{"formula": "orthorhombic ordered In₀.₅Al₀.₅Sb", "sg": "No. 31", "case": "+1.5% biaxial strain in the (100) plane", "xc": "GGA-PBE", "strain energy per atom [meV per atom]": 3.650, "avg. in-plane stress (+ = tension) [GPa]": 1.102}
{"formula": "tetragonal Sr₃Hf₂ZrO₉", "sg": "No. 123", "case": "+1.5% biaxial strain in the (001) plane", "xc": "r²SCAN", "strain energy per atom [meV per atom]": 7.336, "avg. in-plane stress (+ = tension) [GPa]": 5.671}
{"formula": "ordered W₀.₅Mo₀.₅SSe", "case": "ultrathin sheet, +1.6% biaxial strain in its plane", "xc": "GFN1-xTB (tight binding)", "strain energy per atom [meV per atom]": 5.532, "average in-plane stress (tensile positive) [N/m]": 1.728}
{"formula": "rhombohedral RuIrSi₄", "sg": "No. 166", "xc": "GGA-PBEsol", "cell parameter a [Å]": 3.828, "c-axis length [Å]": 21.22, "density [g/cm³]": 7.505, "mean NN distance [Å]": 2.453}
{"formula": "NbTe2", "case": "sheet", "xc": "GGA-PBE", "work function Φ [eV]": 5.0}
{"formula": "tetragonal ordered CuGa₀.₅In₀.₅Se₂", "sg": "No. 82", "case": "+2.4% biaxial strain in the (001) plane", "xc": "GGA-PBEsol", "cell parameter a [Å]": 5.798, "c-axis length [Å]": 11.01, "density [g/cm³]": 5.633, "mean NN distance [Å]": 2.433, "minimum first-shell coordination distance d_min of Ga [Å]": 2.457, "longest Ga bond length in the first coordination shell [Å]": 2.457}
{"formula": "tetragonal ordered K₀.₅Li₀.₅HS", "sg": "No. 115", "case": "at 4 GPa", "xc": "BLYP", "calculated minimum direct energy gap [eV]": 3.072}
{"formula": "cubic titanium(IV) carbide", "xc": "GGA-PBE", "volume per atom [Å^3/atom]": 10, "experiment": "volume 10.13 Å³/atom (diffraction)"}
{"formula": "tetragonal TiVMnNi", "sg": "No. 99", "xc": "GGA-PBEsol", "density [g/cm³]": 7.230, "mean NN distance [Å]": 2.486, "cell parameter a [Å]": 2.918, "c-axis length [Å]": 5.728, "⟨d_NN⟩ (Ni site, 14-fold coordination) [Å]": 2.692}
{"formula": "trigonal KBa₂Bi₃O₉", "sg": "No. 164", "xc": "WC", "calculated band gap [eV]": 0.0}
{"formula": "rhombohedral zinc metatitanate (ZnTiO₃)", "sg": "No. 148", "case": "on the lattice of CdTiO3", "xc": "GGA-PBEsol", "mean NN distance [Å]": 1.924, "⟨d_NN⟩ (Zn site, 6-fold coordination) [Å]": 2.335}
{"formula": "ZrO2", "sg": "P42/nmc", "case": "-0.5% biaxial strain in the (001) plane", "xc": "GGA-PBEsol", "volume per atom [Å^3/atom]": 11, "experiment": "unstrained ZrO2 (P42/nmc): volume 11.13 Å³/atom (diffraction)"}
{"formula": "monoclinic RhNi₂Cu₂Al₅", "sg": "No. 8", "xc": "GGA-PBEsol", "cell parameter a [Å]": 11.77, "cell length b [Å]": 4.046, "c-axis length [Å]": 6.744, "density [g/cm³]": 5.953, "mean NN distance [Å]": 2.421, "lattice angle β of the conventional cell [deg]": 123.1}
{"formula": "tetragonal NaLiSe", "sg": "No. 129", "xc": "PBEsol0", "calculated minimum direct energy gap [eV]": 4.101}
{"formula": "lead diiodide (PbI₂)", "case": "ultrathin sheet", "xc": "r2SCAN+rVV10", "remark": "doubtful: it includes the strain energy of another functional's geometry", "ΔE_f [eV atom⁻¹]": -0.9}
{"formula": "SnSi4C5", "sg": "P3m1", "xc": "GLLB-SC", "effective mass of electrons [m_e]": 0.44}
{"formula": "trigonal TiGeSi₂O₈", "sg": "No. 156", "xc": "r²SCAN", "remark": "doubtful", "effective mass of electrons [m_e]": 4.88}
{"formula": "trigonal ordered Cd₀.₅Zn₀.₅Se₀.₅Te₀.₂₅S₀.₂₅", "sg": "No. 157", "xc": "GGA-PBEsol", "E − E(P3m1 ordering) [meV per atom]": -13.19, "m_h* (harmonic average over directions) [m_e]": 0.244}
{"formula": "tetragonal ordered PbZr₀.₅Ti₀.₅O₃", "sg": "No. 99", "xc": "GGA-PBE", "remark": "doubtful: it includes the strain energy of another functional's geometry", "ΔE_f [eV atom⁻¹]": -2.3}
{"formula": "hexagonal TaSTe", "sg": "No. 187", "xc": "PBE+D3(BJ)", "density of states at the Fermi level [states/eV per atom]": 1.415}
{"formula": "Sc2InPAs2", "sg": "P-6m2", "case": "on the lattice of Sc2GaPAs2", "xc": "GGA-PBEsol", "D(E) averaged from about 0.2 eV below to about 0.2 eV above E_F [states/eV per atom]": 0.306}
{"formula": "rhombohedral Cd₂PI", "sg": "No. 160", "case": "-1.5% biaxial strain in the (0001) plane, other dimensions held", "xc": "PET-OMat-S+D3(BJ) (machine-learned potential)", "strain energy per atom [meV per atom]": 4.600, "avg. in-plane stress (+ = tension) [GPa]": -1.618}
{"formula": "CdCuW2O8", "sg": "P2", "xc": "PET-OMAD-S (machine-learned potential)", "lowest optical-branch frequency at the BZ center (negative for an imaginary mode) [1/cm]": 69.83}
{"formula": "rhombohedral ZnPbCl₆", "sg": "No. 148", "xc": "GGA-PBE", "bulk elastic modulus [GPa]": 20}